Calculated properties

- ZrGeO4 (#88), +1.6% biaxial strain in the (100) plane: PET-OMAD-S (machine-learned potential) (remark: without LO-TO splitting) highest zone-center phonon 747 cm-1 [lab value: unstrained ZrGeO4 (I41/a): highest zone-centre phonon = 802 cm⁻¹ (powder, Raman spectroscopy)]
- kesterite Cu2ZnSnSe4 (I-4), -0.5% biaxial strain in the (100) plane: hybrid DFT (HSE06) calculated smallest direct gap 0.903 eV, energy relative to the unstrained cell 0.307 meV/atom, mean in-plane stress, positive in tension -0.361 GPa [lab value: unstrained Cu2ZnSnSe4 (I-4): band gap = 1.0 eV]
- LaCN2F (#11): hybrid DFT (HSE06) calculated band gap 4.22 eV
- TiGe (#123): DFT (r2SCAN) resistivity times mean free path, ρλ (along c) 14.34 10⁻¹⁶ Ω m²
- VSe (#194), -2% uniaxial strain along [0001]: r2SCAN+SOC (remark: not the ground state) density of states within about 0.2 eV of the Fermi level 0.164 states/eV per atom, largest spin moment on one atom 2.639 μB, largest orbital moment on one atom, in size 0.019 μB
- GaAl2N3 (#186): AM05 calculated smallest direct gap 3.155 eV [lab value: GaAl2N3 (alloy, P63mc): band gap = 4.87 eV (film, optical transmittance and reflectance)]
- ScWO4 (#65): DFT (r2SCAN) lowest optical phonon at the zone centre (negative if imaginary) 115.6 cm⁻¹
- BaThF6 (#225): PET-MAD-S 1.6 (machine-learned potential) volume 28.2 Å³/atom
- AuPt2Sn (#123): DFT (LDA) formation energy -0.24 eV/atom
- NaTaO3 (#161): DFT (r2SCAN) mean lattice thermal conductivity at 300 K 3.870 W/(m K), lattice thermal conductivity along the c axis at 300 K 4.054 W/(m K), mean lattice thermal conductivity at 300 K with a single isotope of each element 3.872 W/(m K)
- TlInCl4Br2 (#1): DFT (r2SCAN) electron effective mass 0.83 m_e
- InTe (P-6m2): rVV10 lowest optical phonon at the zone centre (negative if imaginary) 17.92 cm⁻¹
- Sr4Ag (#221): DFT (PBEsol) (remark: without LO-TO splitting) highest zone-center phonon 145 cm-1
- MgPb3Sn2Te6 (#12), at 4 GPa: HISS calculated band gap 0.76 eV
- Rb4HClBr2 (P2/m), -3% uniaxial strain along [001]: CHGNet 0.3.0+D3(BJ) (machine-learned potential) lowest optical phonon at the zone centre (negative if imaginary) 20.63 cm⁻¹
- H2Hg2O3 (#164), on the lattice of H2Cd2O3: rVV10 density of states within about 0.2 eV of the Fermi level 0.279 states/eV per atom